First-principles data

Within PBEsol, MnFe2NiAl2 (space group Amm2) is found to have a site magnetic moment (max.) of 1.29 μB, a volume magnetization μ0M of 0.63 T, an absolute spin polarisation at the Fermi level of 61 % and an energy gain of the FM state over the most stable alternative spin configuration of 10 meV per magnetic atom. orthorhombic CoTe2 (space group Pnnm) (double counting: fixed, bands: r2scan, kelvin: 600) was studied in r²SCAN+DMFT at 600 K with a fixed double counting, where its magnetic-ion share of the DMFT DOS at the gap edge where that share is smaller (0 if gapless or if a wide band sets the gap) equals 0.00 %. Within r2SCAN, WNiBe (space group Pnma) is found to have an E_f of -0.19 eV per atom. Ga2TeSe2 (space group Cc) was studied in r²SCAN+rVV10, where its ρ equals 5.23 g/cc and its E_coh equals 3.37 eV per atom. MnFe6(PO4)8 (space group Pm) was studied in r²SCAN+U (remark: the magnetic order is undecided), where its site magnetic moment (max.) equals 3.97 μB, its volume magnetization μ0M equals 0.07 T, its absolute spin polarisation at the Fermi level equals 26 % and its energy gain of the FM state over the most stable alternative spin configuration equals -43.9 meV per magnetic atom. Within r2SCAN, tricobalt boride (space group I-4) is found to have a magnetic moment of 1.13 μB per atom. Measurements on Co3B (Pnma) find a net moment of 0.825 μB/atom (at a low temperature, on a bulk sample). Within r²SCAN+rVV10, Ge3Se7 (space group C2221) is found to have a volume per atom of 27.6 Å³/atom. Ga4VO8 (space group C2/m) was studied in HSE06, where its calculated lowest direct bandgap equals 3.19 eV, its ρ equals 5.32 g/cc and its decomposition energy (negative if stable) equals -6 meV/atom. Fe2Al2Si3 (space group C2/m) was studied in r2SCAN, where its volume per atom equals 14.1 Å³/atom. LaMgNiN3 (space group P21/m) was studied in r2SCAN, where its site magnetic moment (max.) equals 1.01 μB, its volume magnetization μ0M equals 0.00 T and its energy gain of the FM state over the most stable alternative spin configuration equals -84 meV per magnetic atom. Within PBEsol+DMFT at 600 K with a fixed double counting, MgFeRu (space group Imma) (double counting: fixed, bands: pbesol, kelvin: 600) is found to have a magnetic-ion share of the DMFT DOS at the gap edge where that share is smaller (0 if gapless or if a wide band sets the gap) of 0.00 %. Within r2SCAN, NiNb2N4 (space group P2/c) is found to have a ρ of 6.08 g/cc and an E_coh of 5.96 eV per atom. caesium cyanide (space group R3m) was studied in r2SCAN, where its modulus of rigidity equals 7 GPa and its tensile modulus equals 18 GPa. The (210) surface of ScAsS (space group Pnma) was studied in r2SCAN, where its ionization potential (IP) equals 5.33 eV. Within r2SCAN, the (110) surface of zirconium oxide (space group I4/m) is found to have a surface formation energy of 0.65 J m-2. Measurements on ZrO2 (amorphous) find a mean surface energy of 0.5 J/m² (surface in air, drop solution calorimetry). The (110) surface of Cd2TeSe (space group P-4m2) was studied in r²SCAN+rVV10, where its surface formation energy equals 0.47 J m-2. ZnWSiN4 (space group R-3) was studied in r2SCAN, where its E_f equals -0.60 eV per atom. Cu5Si2 (space group Ibam) was studied in r2SCAN, where its magnetic moment equals 0.00 μB per atom. LaCuZrN2 (space group P21/m) was studied in the learned potential PET-MAD, at its own relaxed structure and not DFT's, where its mean atomic volume of the MLFF-optimized structure equals 14.19 Å³/atom, its E_f (MLIP energies, MLIP-relaxed geometries) equals -1.351 eV per atom and its MLIP energy above competing phases (MLIP-relaxed structures) equals 80 meV/atom. The (201) surface of germanium(IV) sulfide (space group Cmcm) was studied in r2SCAN (remark: perhaps lowered by a distortion), where its surface formation energy equals 0.06 J m-2. Cr2ReO6 (space group P42/mnm) was studied in r²SCANh, where its volume per atom equals 10.2 Å³/atom. Measurements on it find a volume of 10.22 Å³/atom (diffraction). Within r2SCAN, the (111) surface of cubic barium difluoride (space group Fm-3m) is found to have a surface formation energy of 0.35 J m-2. Measurements on the (111) surface of BaF2 (Fm-3m) find a surface energy of 0.28 J/m² (single crystal, (111) face, low temperature, cleavage). 2H-vanadium(IV) sulfide (bands: r2scan, kelvin: 600) was studied in r²SCAN+DMFT on the frontier bands at 600 K, where its instantaneous on-site magnetic moment along a single axis from dynamical mean-field theory applied to the frontier bands equals 0.98 μB. Within r2SCAN, Cs3Cd2VS6 (space group C2/c) is found to have an E_f of -1.15 eV per atom. The (0001) surface of NaZnP (space group P63/mmc) was studied in r2SCAN, where its ionization potential (IP) equals 2.07 eV. Within r2SCAN, Ti4Nb2Mn6Ge (space group R-3m) is found to have a magnetic moment of 0.18 μB per atom. Within r2SCAN, Y5C (space group P-3m1) (remark: the magnetic order is undecided) is found to have a magnetic moment of 0.38 μB per atom. LuScVFe3 (space group R3m) was studied in r2SCAN, where its ρ equals 7.64 g/cc, its decomposition energy (negative if stable) equals 18 meV/atom, its E_coh equals 4.60 eV per atom and its electronic density of states at the Fermi level N(EF) equals 0.41 per eV per atom. Within r²SCAN+U, rubidium ferrite (space group Ima2) is found to have a calculated lowest direct bandgap of 3.75 eV. ScZrFe4 (space group F-43m) was studied in r2SCAN, where its volume per atom equals 14.7 Å³/atom. Al2V3S6 (space group P-31c) was studied in r2SCAN, where its bulk elastic modulus equals 93 GPa. The (100) surface of Zn2Co3AlS8 (space group P-43m) (treated as non-magnetic) was studied in r2SCAN, where its surface formation energy equals 0.80 J m-2.